DFT results

Within r2SCAN+U, monoclinic FeTaV2O8 (Cm) is found to have an enthalpy of formation of -2.50 eV per atom.
tetragonal Rb2HgF4 (I4/mmm) was studied in r2SCAN, where its density ρ equals 5.15 g/cm3, its ΔE vs. competing phases equals 6 meV/atom and its atomisation energy per atom equals 3.16 eV per atom.
tetragonal Hg2SiTe4 (I-42m) was studied in r2SCAN+rVV10, where its calculated minimum vertical gap of the isolated monolayer minus its band gap equals 0.34 eV, its single-layer E_vac − E_VBM (E_vac − EF for a metal) equals 5.58 eV, its vacuum level difference across the freestanding monolayer equals 0.00 eV, its calculated Eg(monolayer) − Eg(bulk) equals 1.04 eV and its total magnetic moment per area of an isolated single layer equals 0 μB per nm².
Within r2SCAN, tetragonal Ti2CN (I4_1/amd) is found to have a magnetization M of 0.00 μB per atom.
tetragonal LiSrLaH6 (I4mm) was studied in r2SCANh, where its calculated direct gap Eg^dir equals 2.83 eV, its density ρ equals 4.01 g/cm3 and its ΔE vs. competing phases equals 20 meV/atom.
rhombohedral Sr5Fe6O18 (R3m) was studied in r2SCAN, where its ΔE vs. competing phases equals 76 meV/atom.
Within r2SCAN+rVV10, hexagonal Cs5SeI3 (P6_3/mcm) is found to have a density ρ of 3.93 g/cm3, a ΔE vs. competing phases of 87 meV/atom and an atomisation energy per atom of 2.77 eV per atom.
orthorhombic NbCoC (Pnma) was studied in r2SCAN, where its bulk modulus B0 equals 314 GPa.
rhombohedral CsLa2CuSe4 (R3m) (non-spin-polarized) was studied in r2SCAN+rVV10, where its calculated direct gap Eg^dir equals 1.88 eV.
Within r2SCAN+rVV10, tetragonal BaCuF4 (I4/mcm) is found to have a volume per atom of 16.1 Å³ per atom. As measured, BaCuF4 (Cmc21) has a volume of 14.46 Å³/atom (diffraction).
monoclinic Nd(OH)3·H2O (P2_1/m) was studied in r2SCAN, where its density ρ equals 3.88 g/cm3 and its ΔE vs. competing phases equals 42 meV/atom.
NaRhO2 (Fd-3m) was studied in DD-r2SCANH with spin-orbit coupling, where its calculated Eg equals 3.52 eV. As measured, NaRhO2 (R-3m) has a band gap of 1.8 eV (298 K, UV-vis diffuse reflectance).
Within PBE, monoclinic Na2SnS3 (C2/m) is found to have a calculated Eg of 1.49 eV.
Within r2SCAN+U, triclinic FeVO3 (P-1) is found to have a maximum local moment m_max of 3.34 μB, a μ0M of 0.00 T and a FM stabilisation energy against the most favourable competing order of -15 meV per magnetic atom. Experimentally, FeVO3 (phase not stated) has a saturation moment per atom of 0.03 μB (4.2 K, at 11 kG, weak net moment, vibrating coil magnetometer).
Within HSE06, Na2LiBe3As3 (R3m) is found to have a calculated Eg of 1.08 eV.
monoclinic Eu3PI3 (Cc) was studied in r2SCAN+rVV10, where its maximum local moment m_max equals 6.91 μB, its μ0M equals 1.05 T and its FM stabilisation energy against the most favourable competing order equals 3 meV per magnetic atom.
MgB2O4 (C2) was studied in r2SCAN0, where its calculated Eg equals 10.09 eV.
cubic La4Mg3MnNi16 (P-43m) was studied in r2SCAN, where its enthalpy of formation equals -0.23 eV per atom.
Within PBEsol, Y2FeCo3 (P63/mmc) (remark: the magnetic order is undecided) is found to have a magnetization M of 0.73 μB per atom.
triclinic Li3H(NH2)2 (P1) was studied in r2SCAN, where its enthalpy of formation equals -0.50 eV per atom.
Within r2SCAN+U, orthorhombic LiFe2NbO6 (Fdd2) is found to have a volume per atom of 10.9 Å³ per atom.
cubic SrTiO3 was studied in DD-r2SCANH with spin-orbit coupling, where its smallest vertical gap relative to the band gap Eg, both from DD-r2SCANH equals 0.35 eV.
Within PBE, CrVOF5 (P21) is found to have a maximum local moment m_max of 2.27 μB, a μ0M of 0.00 T and a FM stabilisation energy against the most favourable competing order of -5 meV per magnetic atom.
monoclinic (CO2)(C3N3Cl3) (C2/m) was studied in r2SCAN+D4, where its enthalpy of formation equals -0.35 eV per atom.
Within r2SCAN+rVV10, monoclinic RbAlSb2 (Cc) is found to have a magnetization M of 0.00 μB per atom.
Within PBE, monoclinic U2W3Si4 (P2_1/c) is found to have a magnetization M of 0.41 μB per atom.
tetragonal Ba3ScSe4Cl (I4/mcm) was studied in PBE, where its volume per atom equals 31.6 Å³ per atom.
Within G0W0 from r2SCAN, before the exciton, Rb2SiS3 (C2/m) is found to have a calculated fundamental gap from G0W0 without electron–hole interaction of 5.14 eV.
Within r2SCAN, MgB4O7 (Pmn21) is found to have a volume per atom of 8.1 Å³ per atom.
Within r2SCAN+U, Ba6Ni2O9 (I4/m) is found to have a volume per atom of 17.9 Å³ per atom.
Within r2SCAN with spin-orbit coupling in second variation, rhombohedral Cd2CrOsO6 (R3) is found to have a μ_orb of the most magnetic atom (r2SCAN) of -0.032 μB.
Within HSE06, orthorhombic CsTlOF2 (Cmc2_1) is found to have a magnetization M of 0.00 μB per atom.